Computed values

SevenNet-0 (machine-learned potential) gives HfSi3O8 [C2] a mean atomic volume of 18.9 Å³/atom.
DFT-PBEsol gives CoPtNi2Si4 [Pm, no. 6] a mean atomic volume of 12.5 Å³/atom.
DFT-PBEsol predicts that BaCaZr2O6 [P4/mmm, no. 123] has a mean atomic volume of 14.2 Å³/atom.
GFN1-xTB (tight binding) predicts that TiO2 [Fd-3m, no. 227] (-2.4% (001) biaxial strain) has a mean atomic volume of 20.9 Å³/atom. Experiment gives unstrained TiO2 (P42/mnm) a volume of 10.41 Å³/atom (diffraction).
GFN1-xTB (tight binding) gives gray tin (Sn) (at 2 GPa) a mean atomic volume of 33.4 Å³/atom. Experimentally, Sn (Fd-3m) at ambient pressure has a volume of 34.19 Å³/atom (diffraction).
DFT-PBE predicts that Co2InSb [Fm-3m, no. 225] (at 4 GPa) has a mean atomic volume of 15.6 Å³/atom.
DFT-PBEsol predicts that PdNi3SiGe3 [Pm, no. 6] has a mean atomic volume of 13.5 Å³/atom.
PET-MAD-S 1.6 (machine-learned potential) predicts that In5AlN6 [P3m1, no. 156] (+0.75% (0001) biaxial strain) has a mean atomic volume of 14.8 Å³/atom.